DFT results

Calculations on BaO (baria) (space group P6_3/mmc) with r2SCAN (remark: without LO-TO splitting) yield a highest-frequency Γ mode without LO–TO splitting of 252 1/cm. When BaO (Fm-3m) is measured, the highest zone-centre phonon is 146 cm⁻¹ (infrared TO mode).
With PBEsol, we obtain for Ge2N4Sn (space group Imma) (biaxially strained by +1% in the (010) plane) (remark: without LO-TO splitting) a highest-frequency Γ mode without LO–TO splitting of 753 1/cm.
With PBEsol, we obtain for AgF6Na (space group R-3) ([1-100] axis strained uniaxially by +2%) (remark: without LO-TO splitting) a highest-frequency Γ mode without LO–TO splitting of 622 1/cm.
With PET-OMat-S (machine-learned potential), we obtain for AuRh2Zr (space group P4/mmm) (at the lattice parameters of ZrRh2Cu) (remark: without LO-TO splitting) a highest-frequency Γ mode without LO–TO splitting of 234 1/cm.